DFT results

We ran r2SCAN meta-GGA on NASICON-type RbSn2P3O12 (+1.6% [0001] uniaxial strain, lateral dimensions fixed) and found that its effective mass of electrons is 0.50 m_0.
When CoAg2Al [P3m1] (uniaxial strain ε = +0.75% along [11-20]) is calculated with PET-OMat-S (machine-learned potential), the strain energy per atom is 0.262 meV atom⁻¹ and the uniaxial tensile stress (negative in compression) is 0.692 GPa.
We ran DFT (PBEsol) on Pb3ZrTi2O9 [Cmm2] (remark: doubtful) and found that its effective mass of electrons is 1.04 m_0.
We ran DFT (PBEsol) on TiTaRu2Si4 [P2/m] (using the TiTaNi2Si4 cell parameters) and found that its DOS within ~0.2 eV of EF is 0.639 states/eV per atom.
When Cu2ZnSnS3Se [P1] is calculated with PBE0, the calculated VBM–CBM gap is 1.88 eV.
When TiO2 (P42/mnm) is measured, the volume is 10.38 Å³/atom (diffraction). We ran DFT (PBE) on TiO2 [P4_2/nmc] and found that its mean atomic volume is 10.2 Å^3/atom.
We ran PET-OMat-S (machine-learned potential) on Pb3Si5 [Pmm2] and found that its enthalpy of formation is 0.34 eV/atom.
When GaSc2H9 [P-3m1] is calculated with PET-OMat-S (machine-learned potential), the mean atomic volume is 13.2 Å^3/atom.
We ran DFT (PBE) on ZrTiO4 [P2/c] ((010) plane strained biaxially by +2%) (remark: doubtful) and found that its reciprocal of the direction-averaged inverse hole effective mass is 1.932 m_0.
When Ag3Au3Sn2 [R-3m] is calculated with DFT (PBE), the mean atomic volume is 19.8 Å^3/atom.
When Sn3C2Ge [I-4m2] is calculated with PET-MAD-S 1.6 (machine-learned potential), the mean atomic volume is 19.6 Å^3/atom.
We ran r2SCAN+rVV10 on SnGeO4 [P-3m1] and found that its enthalpy of formation is -1.64 eV/atom.
We ran PET-OMat-S+D3(BJ) (machine-learned potential) on SrGaGeH [P3m1] (+2% biaxial strain in the (10-10) plane, other dimensions held) and found that its strain energy per atom is 5.626 meV atom⁻¹ and its mean in-plane stress σ∥ (positive = tensile) is 2.281 GPa.
When B1 LiH (uniaxial strain ε = +3% along [110]) is calculated with PBE+D3(BJ), the lowest ω_opt(Γ) (< 0 if imaginary) is 619.6 cm-1.
We ran DFT-LDA on Mg2GeSiO6 [R3] and found that its calculated direct band gap is 4.965 eV.
When Na4SnO4 [P-1] (uniaxial strain ε = -1.5% along [001]) is calculated with DFT (PBEsol), the unit-cell edge length a is 5.896 angstrom, the lattice parameter b is 5.908 angstrom, the unit-cell edge length c is 8.714 angstrom, the mass density is 3.405 g cm⁻³, the average distance from each atom to its closest neighbor is 2.127 angstrom and the shortest center-to-vertex distance in the Na coordination polyhedron is 2.286 angstrom.
When HfZrNb2N4 [P2/m] (+1.6% biaxial strain in the (001) plane) is calculated with DFT (PBE), the DOS within ~0.2 eV of EF is 0.351 states/eV per atom.
We ran DFT (PBE) on TiVO4 [Pnc2] (-3.6% biaxial strain in the (100) plane) and found that its magnetic moment is 0.17 μB per atom.
When HoV2Fe10 [Immm] is calculated with DFT (PBE), the mean atomic volume is 12.8 Å^3/atom.
As measured, Ag (Fm-3m) has a density of 10490 kg/m³, or 10.49 g/cm³ (>99% pure) and a = 4.09 Å (fcc, in calcined multiphase oxide composite powder, XRD Rietveld refinement). When Ag [Fm-3m] is calculated with DFT (PBEsol), the mass density is 10.74 g cm⁻³, the average distance from each atom to its closest neighbor is 2.867 angstrom, the unit-cell edge length a is 4.055 angstrom and the average distance from the Ag site to its 12 nearest neighbors is 2.867 angstrom.
We ran DFT (PBE) on MnCu5 [P2/m] (uniaxial strain ε = +1.5% along [001]) and found that its maximum first-shell bond length around copper is 2.639 angstrom and its average lateral strain is -0.370 %.
We ran DFT-LDA on WPI [P-6m2] (remark: doubtful: it includes the strain energy of another functional's geometry) and found that its enthalpy of formation is 0.10 eV/atom.
We ran HSE06@PBE on Ga3Al3As2Sb4 [Cm] ((100) plane strained biaxially by -2.4%) and found that its calculated VBM–CBM gap is 0.76 eV.
When WSSe (alloy, P63/mmc) is measured, the optical gap is 1.77 eV (1 layer, micro-photoluminescence peak). We ran vdW-DF-cx on WSSe [Cm] (-1.5% uniaxial strain along [010]) and found that its calculated direct band gap is 1.345 eV.
We ran DFT (PBE) on Li2CuTeS3I [Cm] and found that its lowest ω_opt(Γ) (< 0 if imaginary) is 59.90 cm-1.
We ran rev-vdW-DF2 on LiInO2 [P4/mmm] (at a pressure of 10 GPa) (remark: without LO-TO splitting) and found that its highest optical phonon frequency at Γ is 722 cm-1.
When Ti2VC3 [Immm] is calculated with DFT-LDA, the DOS within ~0.2 eV of EF is 0.331 states/eV per atom.
We ran DFT-LDA on KScSn2O6 [Amm2] and found that its mean atomic volume is 12.9 Å^3/atom.
When In7AlP7As [Pm] is calculated with r2SCAN meta-GGA, the enthalpy of formation is -0.40 eV/atom.
As measured, Mo (Im-3m) has a shear modulus of 119.64 GPa (polycrystal, 298 K), a Young's modulus of 330 GPa (bcc, 293 K), a C11 of 460 GPa (single crystal, 293 K, ultrasonic) and a C12 of 176 GPa (single crystal, 293 K, ultrasonic). When Mo [Im-3m] is calculated with DFT (PBE), the DOS within ~0.2 eV of EF is 0.627 states/eV per atom, the avg. Fermi velocity vF is 7.837 10⁵ m/s, the GH is 119.0 GPa, the polycrystalline Young's modulus (Hill) is 310.0 GPa, the second-order elastic constant C11 is 463.5 GPa and the second-order elastic constant C12 is 160.1 GPa.
We ran DFT (PBE) on NbW2 [I4/mmm] (+0.8% biaxial strain in the (001) plane) (remark: without LO-TO splitting) and found that its highest optical phonon frequency at Γ is 245 cm-1.
When SrPdO2 [P4/mmm] is calculated with DFT (PBEsol), the avg. Fermi velocity vF is 2.569 10⁵ m/s, the GH is 61.19 GPa, the polycrystalline Young's modulus (Hill) is 157.3 GPa, the second-order elastic constant C11 is 295.0 GPa, the second-order elastic constant C12 is 139.4 GPa and the second-order elastic constant C13 is 50.71 GPa.